DFT results

| Crystal | Space group | experimental value | Theory | Result |
|---|---|---|---|---|
| tetragonal InSe2Tl | I4/mcm | refractive index = 3.26 (at 1150 nm, along c, Sellmeier fit to earlier ellipsometry data) | r2SCAN, of the electrons alone, at long wavelengths | refr. index 2.829; birefringence magnitude 0.145 |
| BaSrNb2O6 | P4/mmm | - | r²SCAN | transparency bandwidth above the lowest plasmon energy 0.54 eV; hyperbolic window width ΔE 0.00 eV; metric chroma (C*) 82; color coordinate L* 58; colour coordinate a* 62; b* 54 |